DFT results

C15b MgCu₄Sn, antimony at the tin position, 1 in 4
functional: PBE
lattice constant a: 7.098 Å
mean distance from the doped site to its 16 nearest neighbours: 2.992 Å
change in volume per atom: 0.445 %

Mo2Te3S [Cm], P substituting for Te (site 3 of 6), 8.33% P
functional: r2SCAN+rVV10
lattice constant a: 27.96 Å
lattice constant b: 3.427 Å
lattice constant c: 5.955 Å
mean distance from the doped site to its 3 nearest neighbours: 2.409 Å
change in volume per atom: -2.805 %

In₂NAs [R3m, No. 160], cadmium at the indium position (3-fold site), under -2% of biaxial strain in the (0001) plane (on the ordered crystal's own axes), 25% Cd
functional: PBE
lattice constant a: 3.847 Å
lattice constant c: 20.67 Å
mean distance from the doped site to its 3 nearest neighbours: 2.288 Å
change in volume per atom: 1.982 %

TaNb₃Co₈ [P-4m2, No. 115]
functional: LDA
lattice constant a: 4.660 Å
lattice constant c: 6.590 Å

MnBi₂Se₂Te₂ [P1, No. 1], sulfur at the selenium position (next to 3 Bi), 1 in 8
functional: PBE+D3(BJ)
lattice constant a: 4.144 Å
lattice constant b: 4.155 Å
lattice constant c: 13.16 Å
mean distance from the doped site to its 3 nearest neighbours: 2.751 Å
change in volume per atom: -0.598 %

Ni3Sn [Pmmn]
functional: PBEsol
lattice constant a: 4.206 Å
lattice constant b: 5.256 Å
lattice constant c: 4.493 Å
density: 9.855 g/cm³
mean distance to the nearest neighbour: 2.524 Å
shortest distance between two atoms: 2.501 Å

beta-Ge3N4 [P63/m]
functional: PBE
lattice constant a: 8.127 Å
lattice constant c: 3.113 Å
expt.: a = 8.038, c = 3.074 Å (powder)

In5AlP4As2 [Cm], Ge substituting for P (site 2 of 3), 1 in 12
functional: PBEsol
lattice constant a: 7.191 Å
lattice constant b: 12.51 Å
lattice constant c: 7.209 Å
mean distance from the doped site to its 4 nearest neighbours: 2.552 Å
change in volume per atom: 0.695 %

alpha-Ga₂O₃
functional: PBEsol
lattice constant a: 4.998 Å
lattice constant c: 13.44 Å
expt.: a = 4.983, c = 13.433 Å

TiNbB₂ [Amm2, No. 38]
functional: PBE
lattice constant a: 3.100 Å
lattice constant b: 3.292 Å
lattice constant c: 8.660 Å
density: 6.101 g/cm³
mean distance to the nearest neighbour: 2.113 Å
shortest distance between two atoms: 1.841 Å

Pb3SiC2, sheet
functional: PBEsol
lattice constant a: 3.349 Å
height between the outermost atoms: 8.928 Å

Cu₅Zn [P-3m1, No. 164]
functional: PBEsol
lattice constant a: 2.558 Å
lattice constant c: 12.46 Å
density: 9.009 g/cm³
mean distance to the nearest neighbour: 2.535 Å
shortest distance between two atoms: 2.530 Å

TiTaNbC₃ [P3m1, No. 156], lead at the niobium position, 1 in 4
functional: PBE
lattice constant a: 3.171 Å
lattice constant c: 7.764 Å
mean distance from the doped site to its 6 nearest neighbours: 2.346 Å
change in volume per atom: 3.336 %

InGaSSe [P-6m2]
functional: PBE+D3(BJ)
lattice constant a: 3.811 Å
lattice constant c: 16.07 Å

TiPdSi2 [P21/m]
functional: PBE
lattice constant a: 4.914 Å
lattice constant b: 3.544 Å
lattice constant c: 6.981 Å
density: 5.761 g/cm³
mean distance to the nearest neighbour: 2.439 Å
β of the conventional cell: 93.69 °

Y2Sc5N7 [R-3m]
functional: r²SCAN
lattice constant a: 3.270 Å
lattice constant c: 56.06 Å